According to PET-OMAD-S (machine-learned potential), SnSi4Ge2C in No. 6 (-1% biaxial strain in the (001) plane) has a volume per atom of 19.0 Å^3/atom.
At the MACE-MPA-0+D3(BJ) (machine-learned potential) level, Mg2Al2S3Te2 in No. 164 shows a volume per atom of 23.8 Å^3/atom.
At the PET-OMAD-S (machine-learned potential) level, ZnIn4N4S in No. 160 (+2% biaxial strain in the (0001) plane) shows a volume per atom of 16.6 Å^3/atom.
According to r2SCAN+rVV10, Al3TaO7 in C2221 has a volume per atom of 9.9 Å^3/atom.
At the PBEsol level, LiAg4Br5 in I4/m shows a volume per atom of 22.5 Å^3/atom.
At the SevenNet-0 (machine-learned potential) level, VIrPd in No. 194 shows a volume per atom of 14.4 Å^3/atom.
At the LDA level, Co2Sn3Pb in No. 42 (at 8 GPa) shows a volume per atom of 16.8 Å^3/atom.
According to HSE12s, Co3InC in No. 221 has a volume per atom of 10.5 Å^3/atom.
According to r²SCAN, KAuSe in No. 63 has a volume per atom of 30.0 Å^3/atom. Experiment gives KAuSe (Cmcm) a volume of 29.27 Å³/atom (diffraction).
According to r2SCANh, ordered Sn0.5Ge0.5Se2 in No. 5 (-2% uniaxial strain along [100]) has a volume per atom of 29.9 Å^3/atom.
At the HSE06 level, NbAu3 in No. 129 shows a volume per atom of 17.7 Å^3/atom.
At the PBEsol level, Sr3N2 (strontium nitride) in No. 164 shows a volume per atom of 24.3 Å^3/atom.